Simulation summary

When PtIrSi2 (space group Pmn21) is calculated with PET-OMat-S (machine-learned potential), the V/N is 14.9 Å³/atom.

When CoNiGeSi (space group Pmm2) (+1.2% biaxial strain in the (010) plane) is calculated with PBEsol, the V/N is 11.9 Å³/atom.

We ran PBE on Dy2CdFe2Sn3 (space group Cmcm) and found that its V/N is 22.3 Å³/atom.

We ran PBEsol on LaPt5 (space group P6/mmm) and found that its V/N is 18.2 Å³/atom. In the lab, it shows a volume of 18.42 Å³/atom (diffraction).

When IrAs3 (space group Im-3, No. 204) is calculated with PBEsol, the V/N is 19.1 Å³/atom. Measurements on it find a volume of 18.97 Å³/atom (diffraction).

We ran PBE on CuCo (space group P4/nmm, No. 129) and found that its V/N is 11.5 Å³/atom.

We ran PBE on rock-salt YbSe (space group Fm-3m, No. 225) (remark: doubtful) and found that its V/N is 25.7 Å³/atom. In the lab, it shows a volume of 22.67 Å³/atom (diffraction).

When AlAgCs2F6 (space group Fm-3m, No. 225) is calculated with PET-MAD-S 1.6+D3(BJ) (machine-learned potential), the V/N is 16.2 Å³/atom.

When Sc3BN4 (space group P3m1, No. 156) is calculated with LDA, the V/N is 12.0 Å³/atom.

When In2Pd3LiMg2 (space group P-4m2, No. 115) is calculated with PBE, the V/N is 17.2 Å³/atom.

When NiWZr (space group Imma, No. 74) (spin-polarized, FM) is calculated with r2SCAN (remark: doubtful), the V/N is 16.3 Å³/atom.

When InAl2BAs4 (space group P3m1) is calculated with TPSS, the V/N is 22.3 Å³/atom.

We ran r2SCAN on Mg2Zn5O7 (space group R3m) (at 12 GPa) and found that its V/N is 11.0 Å³/atom.

When pilsenite (Bi4Te3) (space group R-3m) (-3% biaxial strain in the (0001) plane) is calculated with SevenNet-0+D3(BJ) (machine-learned potential), the V/N is 33.1 Å³/atom. Experimentally, unstrained Bi4Te3 (R-3m) has a volume of 34.22 Å³/atom (diffraction).

We ran r2SCAN on InGa (space group Aem2) (-1.2% uniaxial strain along [001]) and found that its V/N is 23.9 Å³/atom.

We ran rigid-ion Morse (force field) on TiSrO3 (space group P63/mmc, No. 194) and found that its V/N is 12.6 Å³/atom. When TiSrO3 (Pm-3m) is measured, the volume is 11.85 Å³/atom (diffraction).

We ran PET-OMat-S+D3(BJ) (machine-learned potential) on Cr2ZnO4 (space group I41/amd, No. 141) (remark: doubtful) and found that its V/N is 10.7 Å³/atom. As measured, Cr2ZnO4 (Fd-3m) has a volume of 10.32 Å³/atom (298 K, diffraction).

When NbTa3C2 (space group P21/m, No. 11) is calculated with MACE-MPA-0 (machine-learned potential), the V/N is 13.9 Å³/atom.

We ran PBEsol on GaAlAsP (space group Pmm2) (at 4.5 GPa) and found that its V/N is 20.4 Å³/atom.

We ran PBEsol on SiO2 (space group Fd-3m, No. 227) and found that its V/N is 17.1 Å³/atom. In experiments on it, the volume is 15.04 Å³/atom (diffraction).

We ran PBE on Ni3Sn-type AlLa3 (space group P63/mmc, No. 194) and found that its V/N is 30.9 Å³/atom.

We ran PBE on SrBaGe6 (space group Fm-3m, No. 225) and found that its V/N is 23.9 Å³/atom.

We ran GFN1-xTB (tight binding) on Mo3ReS8 (space group Pmm2) (+0.5% uniaxial strain along [001]) (remark: doubtful: it relaxed to a cell whose proportions differ from the given one's by over 8%) and found that its V/N is 17.8 Å³/atom.

When Pd (space group Fm-3m) is calculated with EAM (force field), the V/N is 14.7 Å³/atom. In experiments on Pd (Fm-3m), the volume is 14.75 Å³/atom (diffraction).